| Compound | Symmetry | Case | lab value | Functional | Remark | Result |
|---|---|---|---|---|---|---|
| NiO₄TlV | Pnma, #62 | - | - | PBE+U | - | largest atomic spin magnetic moment 1.760 Bohr magnetons |
| BCFe₆ | Pmc2₁, #26 | - | - | PBE | - | largest atomic spin magnetic moment 2.240 Bohr magnetons |
| rhombohedral perovskite LaMnO₃ | - | - | LaMnO3 (Pnma): ordered moment = 3.7 μB (for Mn) | RPBE | - | largest atomic spin magnetic moment 3.668 Bohr magnetons |
| Na6Ni2O5 | P42/mnm | - | - | PBE+U | - | largest atomic spin magnetic moment 1.580 Bohr magnetons |
| VSSe | - | sheet | - | PBEsol | - | largest atomic spin magnetic moment 0.769 Bohr magnetons |
| Hf₂O₈TiV | Cm, #8 | -1.5% uniaxial strain along [001] | - | PBEsol | - | largest atomic spin magnetic moment 0.915 Bohr magnetons; strain energy per atom 1.838 meV/atom; tension-positive uniaxial stress -2.786 GPa |
| EuSrO2 | P2/m | - | - | HSEsol | - | largest atomic spin magnetic moment 6.754 Bohr magnetons |
| Tl3CeF6 | Fm-3m | - | - | PBEsol | - | largest atomic spin magnetic moment 0.648 Bohr magnetons |
| WV2MoO10 | P-4 | -1% uniaxial strain along [100] | - | LDA+U | - | largest atomic spin magnetic moment 0.985 Bohr magnetons |
| MnTe | Fm3̄m, #225 | +1.5% biaxial strain in the (111) plane, other dimensions held | unstrained MnTe (NiAs type, P63/mmc): ordered moment = 5 μB (for Mn) | HSE06 | not the ground state | largest atomic spin magnetic moment 4.564 Bohr magnetons |
| CeCu2Ge2 | I4/mmm | - | ordered moment = 0.74 μB (for Ce, incommensurate magnetic structure, neutron diffraction) | r²SCAN | - | largest atomic spin magnetic moment 0.881 Bohr magnetons |
| CoO₆Ti₂Zn | P1, #1 | - | - | r²SCAN | - | largest atomic spin magnetic moment 2.670 Bohr magnetons |
| La₂Mn₂O₃Se₂ | I4/mmm, #139 | - | ordered moment = 4.147 μB (for Mn, 6 K, neutron powder diffraction) | r²SCAN | - | largest atomic spin magnetic moment 3.916 Bohr magnetons |
| LiAsCr4O8 | I-4m2 | - | - | revPBE | - | largest atomic spin magnetic moment 2.723 Bohr magnetons |
| CrO₄Sb | Cmcm, #63 | - | - | r²SCAN | not the ground state | largest atomic spin magnetic moment 2.836 Bohr magnetons |
| MgCo7O8 | P3m1 | -0.75% uniaxial strain along [0001] | - | PBE | not the ground state | largest atomic spin magnetic moment 2.554 Bohr magnetons; strain energy per atom 0.322 meV/atom; tension-positive uniaxial stress -1.083 GPa |
| GeNiZr | F4̄3m, #216 | on the lattice of TiNiGe | - | PBEsol | - | largest atomic spin magnetic moment 0.000 Bohr magnetons |
| Br₃InNi | Pnma, #62 | - | - | PBEsol | - | largest atomic spin magnetic moment 1.300 Bohr magnetons |
| I₂Ni | - | 2D slab | - | TPSS | - | largest atomic spin magnetic moment 1.299 Bohr magnetons |
| Bi₂MnSe₄ | - | 2D slab | - | PBE | - | largest atomic spin magnetic moment 4.287 Bohr magnetons |
| F₃KMnO | Pbam, #55 | - | - | r²SCAN | - | largest atomic spin magnetic moment 3.240 Bohr magnetons |
| FGdO | R3̄m, #166 | - | - | r²SCAN | - | largest atomic spin magnetic moment 6.751 Bohr magnetons |
| KLaO₆Ru₂ | P4/mmm, #123 | -2.4% uniaxial strain along [001] | - | PBE | doubtful | largest atomic spin magnetic moment 0.000 Bohr magnetons |
| O'3-NaNiO₂ | C2/m, #12 | - | ordered moment = 1 μB (monoclinic Jahn-Teller distorted layered structure, powder, for Ni, neutron diffraction) | vdW-DF2 | not the ground state | largest atomic spin magnetic moment 0.699 Bohr magnetons |